Simulation summary

## C₁₂H₁₈N₂O₄ (space group P2₁)
HSE06 hybrid DFT results
calculated least direct gap: 5.52 eV
calculated band gap with spin-orbit coupling: 5.47 eV

## K₃YBi₂Se₆ (space group C2/m)
HSE06 hybrid DFT results
calculated least direct gap: 2.56 eV
calculated band gap with spin-orbit coupling: 1.88 eV
calculated least direct gap with spin-orbit coupling: 1.97 eV

## AgBr2Cl6 (space group C2/c)
r2SCAN+rVV10 results
calculated least direct gap: 0.50 eV

## AgNi₂TeO₆ (space group P1)
HSE06 hybrid DFT results
calculated least direct gap: 1.44 eV
calculated band gap with spin-orbit coupling: 1.30 eV

## C10H6O4 (space group P21/c)
HSE06 hybrid DFT results
calculated least direct gap: 2.54 eV
calculated band gap with spin-orbit coupling: 2.51 eV

## V₃O₇ (space group Pmmn)
r2SCAN+U+rVV10 results
calculated least direct gap: 1.15 eV

## CoNbO4 (space group C2/m)
GW (G0W0@r2SCAN) results
calculated least direct gap: 1.84 eV
quasiparticle weight at valence top: 0.66
quasiparticle weight at conduction bottom: 0.67
calculated band gap with spin-orbit coupling: 1.84 eV
calculated least direct gap with spin-orbit coupling: 1.84 eV

## YBO3 (space group P-1)
HSE06 hybrid DFT results
calculated least direct gap: 7.30 eV
calculated band gap with spin-orbit coupling: 7.20 eV

## C₁₄H₁₄OSe (space group P1̄)
HSE06 hybrid DFT results
calculated least direct gap: 4.42 eV
calculated band gap with spin-orbit coupling: 4.37 eV

## PbGe(PO₄)₂ (space group C2/c)
HSE06 hybrid DFT results
calculated least direct gap: 5.89 eV
calculated band gap with spin-orbit coupling: 5.42 eV
calculated least direct gap with spin-orbit coupling: 5.42 eV

## CuNiSbSe₃ (space group P2₁2₁2₁)
HSE06 hybrid DFT results
calculated least direct gap: 1.16 eV
calculated band gap with spin-orbit coupling: 1.08 eV
calculated least direct gap with spin-orbit coupling: 1.11 eV

## Ba₂CaC₆O₆N₆ (space group R3̄)
GW (G0W0@r2SCAN) results
calculated least direct gap: 7.27 eV
quasiparticle weight at valence top: 0.79
quasiparticle weight at conduction bottom: 0.82
calculated band gap with spin-orbit coupling: 7.22 eV
calculated least direct gap with spin-orbit coupling: 7.27 eV

## CsLiMoO4 (space group P63)
HSE06 hybrid DFT results
calculated least direct gap: 6.09 eV
calculated band gap with spin-orbit coupling: 6.08 eV
lab value: CsLiMoO4 (F-43m): optical gap 4.2 eV (single crystal, optical absorption edge)

## Cs₂MnS₂ (space group Ibam)
HSE06 hybrid DFT results
calculated least direct gap: 3.75 eV

## Bi₆MgO₄(AsO₄)₄ (space group P1̄)
HSE06 hybrid DFT results
calculated least direct gap: 4.82 eV
calculated band gap with spin-orbit coupling: 4.29 eV
calculated least direct gap with spin-orbit coupling: 4.38 eV

## Ac2CuRuO6 (space group I4/m)
HSE06 hybrid DFT results
calculated least direct gap: 1.51 eV

## La₃AgSnSe₇ (space group P6₃)
HSE06 hybrid DFT results
calculated least direct gap: 2.32 eV
calculated band gap with spin-orbit coupling: 2.11 eV
calculated least direct gap with spin-orbit coupling: 2.21 eV

## Tl2U2Se5 (space group Cmce)
HSE06 hybrid DFT results
calculated least direct gap: 1.25 eV

## BaMgZn2F8 (space group P-1)
HSE06 hybrid DFT results
calculated least direct gap: 7.24 eV
calculated band gap with spin-orbit coupling: 6.81 eV

## CsSc5S8 (space group C2/m)
HSE06 hybrid DFT results
calculated least direct gap: 2.71 eV
calculated band gap with spin-orbit coupling: 2.53 eV

## K₃Na₂InO₄ (space group P2₁/c)
HSE06 hybrid DFT results
calculated least direct gap: 3.57 eV
calculated band gap with spin-orbit coupling: 3.57 eV

## C₁₂H₁₅N₃S (space group P1̄)
HSE06 hybrid DFT results
calculated least direct gap: 3.87 eV
calculated band gap with spin-orbit coupling: 3.83 eV

## NbMoBr6Cl4 (space group P1)
HSE06 hybrid DFT results
calculated least direct gap: 1.40 eV

## KGdMgS₃ (space group P2₁/m)
HSE06 hybrid DFT results
calculated least direct gap: 3.74 eV

## post-perovskite CaPtO₃
HSE06 hybrid DFT results
calculated least direct gap: 3.21 eV
calculated band gap with spin-orbit coupling: 3.14 eV
calculated least direct gap with spin-orbit coupling: 3.22 eV

## KLa2PtO5 (space group P4/mbm)
HSE06 hybrid DFT results
calculated least direct gap: 1.31 eV

## PaSbH₂ (space group R3̄m)
HSE06 hybrid DFT results
calculated least direct gap: 0.55 eV
calculated band gap with spin-orbit coupling: 0.26 eV
calculated least direct gap with spin-orbit coupling: 0.26 eV

## Rb₃KSb₂O₅ (space group Cm)
r2SCAN meta-GGA results
calculated least direct gap: 3.34 eV
calculated band gap with spin-orbit coupling: 3.33 eV

## Sr3GeO (space group Imma)
GW (G0W0@r2SCAN) results
calculated least direct gap: 0.84 eV
quasiparticle weight at valence top: 0.72
quasiparticle weight at conduction bottom: 0.73
calculated band gap with spin-orbit coupling: 0.81 eV
calculated least direct gap with spin-orbit coupling: 0.81 eV

## β-Na₂CuP₂O₇
r2SCAN+U results
calculated least direct gap: 2.63 eV

## Zr₂N₂Se (space group P3̄m1)
r2SCAN meta-GGA results
calculated least direct gap: 1.86 eV

## scheelite-type CaZnF₄
GW (G0W0@r2SCAN) results
calculated least direct gap: 9.90 eV
quasiparticle weight at valence top: 0.81
quasiparticle weight at conduction bottom: 0.88
calculated band gap with spin-orbit coupling: 9.90 eV
calculated least direct gap with spin-orbit coupling: 9.90 eV